hexagonal MoP
functional: DFT-HSE06
theoretical VBM–CBM gap: 0.00 eV
lab value: band gap = 0 eV (a metal, no gap)

VYOSe₂ (C2/m), neutral selenium monovacancy (v_Se) (3-fold site), 30 atoms per supercell, pure elements as reference
functional: DFT-r2SCAN
defect formation enthalpy ΔH_f: 3.39 eV

CaYCuTe₃ (calcium yttrium copper telluride) (P2₁/m)
functional: DFT-PBEsol
remark: without LO-TO splitting
maximum zone-center phonon frequency (no LO-TO splitting): 189 cm-1

VTlF2 (R-3m), (11-20) surface, 6.5 Å film
functional: HSEsol
highest spin magnetic moment among all atomic sites: 2.401 μB

MgZrAu₆ intermetallic (C2/m), neutral gold monovacancy (VAu) (next to 8 Au, 2 Mg and 2 Zr), 32 atoms per supercell, pure elements as reference
functional: r²SCAN+SOC
remark: doubtful: it includes the strain energy of another functional's geometry
defect formation enthalpy ΔH_f: 1.12 eV

In₂S₃ (indium sulfide) (Cm), 2D slab, layer count 2
functional: mTASK
remark: doubtful
ionization energy: 6.76 eV

Co₅Pd₄Ni₃ intermetallic (Cm), neutral nickel monovacancy (VNi) (site 1 of 3), supercell of 36 atoms
functional: DFT-PBEsol
average outward relaxation of the first-neighbor shell around the defect: -0.014 Å
maximum host-atom displacement: 0.042 Å

Pd₃Ni₂ intermetallic (C2/c), (010) face, film thickness 13.1 Å
functional: DFT-PBEsol
surface energy per unit area: 2.20 J/m^2

Ti₄IrCu intermetallic (P4/mmm), (110) face, film thickness 6.4 Å
functional: DFT-HSE06
work function: 4.04 eV

PtTe (platinum telluride) (P4₂/mmc), (101) face, film thickness 3.4 Å
functional: mBEEF
remark: doubtful
density of states N(E) averaged over approximately E_F ± 0.2 eV: 0.786 states/eV per atom

Nb3Co (Pm-3n), neutral Co vacancy, 32-atom cell, Nb-rich
functional: DFT-HSE06
remark: doubtful: it includes the strain energy of another functional's geometry
defect formation enthalpy ΔH_f: 3.64 eV

Ag4Si (P-421c)
functional: HSEsol
theoretical VBM–CBM gap: 0.00 eV

Zr₃GeN (Cmcm), carbon substitutional on nitrogen (CN), 1 out of 6
functional: TM
density of states N(E) averaged over approximately E_F ± 0.4 eV: 0.490 states/eV per atom

Co₂Pt₂NiAl intermetallic (P4mm), (110) face, film thickness 3.8 Å
functional: DFT-r2SCAN
surface energy per unit area: 1.98 J/m^2

Zr₂Br₃Cl₃ (P6̄2m), sulfur substitutional on chlorine (SCl), 1 out of 9
functional: HSE06+D3(BJ)
remark: doubtful: the cells may differ in a second way, such as a distortion that only some of them made, so their differences needn't come from the stated change
theoretical widest DOS gap near the Fermi level E_F: 0.875 eV
theoretical electronic gap between occupied and empty levels: 0.000 eV

Ag₃InSn₂ intermetallic (Cmcm), (010) face, film thickness 12.8 Å
functional: DFT-r2SCAN
work function: 4.32 eV

Mg₆VCrO₈ (magnesium vanadium chromium oxide) (P4/mmm), neutral magnesium monovacancy (v_Mg) (site 1 of 3), 32 atoms per supercell, pure elements as reference
functional: DFT-HSE06
remark: doubtful: it includes the strain energy of another functional's geometry
defect formation enthalpy ΔH_f: 1.78 eV

CaAu₆Zn₆ intermetallic (C2/m), neutral gold monovacancy (VAu) (site 1 of 3), supercell of 26 atoms
functional: DFT-PBEsol
density of states N(E) averaged over approximately E_F ± 0.4 eV: 0.308 states/eV per atom

tetragonal MoSrO₄, cobalt substitutional on molybdenum (CoMo), 25% Co doping
functional: r²SCAN+rVV10
net spin magnetic moment per cell: 3 μB
highest spin magnetic moment among all atomic sites: 1.660 μB

RuCu2Al3 (P4/mmm), (110) surface, 12.8 Å film
functional: PET-OMat-S (machine-learned potential)
surface energy per unit area: 1.43 J/m^2

YMoN₃ (yttrium molybdenum nitride) (C2/c), (001) face, film thickness 5.8 Å
functional: DFT-PBEsol
surface energy per unit area: 1.23 J/m^2

AgSbS (Pnma), (100) face, film thickness 12.3 Å
functional: DFT-HSE06
surface energy per unit area: 0.20 J/m^2

Ir₈Rh₂Co intermetallic (C2/m), (001) face, film thickness 5.8 Å
functional: r²SCAN+rVV10
density of states N(E) averaged over approximately E_F ± 0.2 eV: 1.305 states/eV per atom
spin polarisation near the Fermi level: -5.18 %
highest spin magnetic moment among all atomic sites: 2.151 μB

InGaS₃ (indium gallium sulfide) (P6₁), lead substitutional on indium (PbIn), 1 out of 6
functional: DFT-PBEsol
substitution energy E_sub: 1.31 eV

cubic CaSiO3 perovskite (Pm-3m), Pd substituting for Ca, 1 in 8
functional: TPSS
net spin magnetic moment per cell: 2 μB
highest spin magnetic moment among all atomic sites: 1.283 μB

rutile-type IrO₂, lead substitutional on iridium (PbIr), 1 out of 8
functional: DFT-PBEsol
substitution energy E_sub: 0.91 eV

pyrochlore iridate Ir₂Y₂O₇, indium substitutional on iridium (InIr), 1 out of 8
functional: DFT-HSE06
density of states N(E) averaged over approximately E_F ± 0.4 eV: 0.208 states/eV per atom

Ga3Al5N4P4 (Pm), Hg substituting for Ga (next to 3 N and 1 P), 1 in 6
functional: DFT-r2SCAN
remark: doubtful
theoretical widest DOS gap near the Fermi level E_F: 0.378 eV

CuBSe₂ (Pna2₁), (010) face, film thickness 11.0 Å
functional: HLE16
ionization energy: 6.71 eV

Be17Hf2 (R-3m), Zr substituting for Hf, 1 in 4
functional: DFT-HSE06
density of states N(E) averaged over approximately E_F ± 0.4 eV: 0.134 states/eV per atom

ZrPd₆Zn intermetallic (P4/mmm), neutral antisite zinc on the palladium sublattice (ZnPd) (site 2 of 2), 32 atoms per supercell, pure elements as reference
functional: DFT-HSE06
remark: doubtful: it includes the strain energy of another functional's geometry
defect formation enthalpy ΔH_f: -0.62 eV

paramontroseite VO₂ (Pnma), hafnium substitutional on vanadium (Hf_V), 1 out of 8
functional: optPBE-vdW
remark: doubtful: the cells may differ in a second way, such as a distortion that only some of them made, so their differences needn't come from the stated change
density of states N(E) averaged over approximately E_F ± 0.4 eV: 0.509 states/eV per atom
highest spin magnetic moment among all atomic sites: 1.233 μB